Q: What does HSEsol give for IrMo$_3$Nb$_3$Ru [No. 25]?
A: The volume is 15.6 Å³/atom.

Task: estimate the r2SCAN+rVV10 result for SrPbO$_3$ (strontium metaplumbate) [No. 12].
Answer: calculated band gap 1.27 eV
Experiment gives SrPbO3 (Pnma) a band gap of 1.76 eV (optical).

Task: estimate the r2SCAN+D3(BJ)-ATM result for BiGaO3 [Pcca].
Answer: lowest optical phonon at the zone centre (negative if imaginary) 23.21 cm⁻¹, mean electronic relative permittivity 4.790 and long-wavelength refractive index (mean over directions) 2.189

Q: What does HSE06 give for CaIrLaZn [No. 38]?
A: The density of states within about 0.2 eV of the Fermi level is 0.517 states/eV per atom, the mean Fermi velocity is 4.068 10⁵ m/s, the shear modulus (Hill average) is 24.90 GPa, the Young's modulus (Hill average) is 65.26 GPa, the Poisson's ratio (Hill average) is 0.311 and the longitudinal speed of sound in a polycrystal is 3.532 km/s.

Q: What does r2SCAN+D3(BJ)-ATM give for HfS2 [P21/c]?
A: The formation energy is -1.81 eV/atom.

Task: estimate the HSE06 result for Bi$_2$WO$_6$ (bismuth tungsten oxide) [No. 41].
Answer: calculated smallest direct gap 3.297 eV

Task: estimate the PBEsol result for AgCa$_2$IO$_6$ [No. 146].
Answer: bulk modulus 56 GPa

Task: estimate the PBEsol result for C$_2$Si$_2$TaTi$_3$ [No. 25].
Answer: volume 13.5 Å³/atom

Q: What does SevenNet-l3i5 (machine-learned potential) give for AlB$_2$GaN$_4$ [No. 8]?
A: The lowest optical phonon at the zone centre (negative if imaginary) is 187.6 cm⁻¹.

Task: estimate the PBEsol result for Ag$_3$AuLa$_2$Si$_4$ [No. 21].
Answer: volume 19.1 Å³/atom

Q: What does PET-OMAD-S (machine-learned potential) give for Cu2IrHg [P4/mmm]?
A: The formation energy is 0.17 eV/atom.

Task: estimate the QSGW result for AlGa2P2Sb [Cm].
Answer: calculated band gap 1.74 eV

Q: What does r²SCAN give for Br$_6$LiRbTe [No. 149] (remark: without LO-TO splitting)?
A: The highest zone-center phonon is 250 cm-1.

Q: What does optPBE-vdW give for B$_2$Cl$_3$I$_3$ [No. 174]?
A: The calculated smallest direct gap is 2.866 eV.

Task: estimate the PBEsol result for monoclinic barium carbonate [No. 11] (remark: without LO-TO splitting).
Answer: highest zone-center phonon 1428 cm-1
Experimentally, BaCO3 (Pnma) has a highest zone-centre phonon of 1520 cm⁻¹ (unpolarised Raman).

Q: What does TM give for CGeTiZr [No. 187]?
A: The formation energy is -0.90 eV/atom.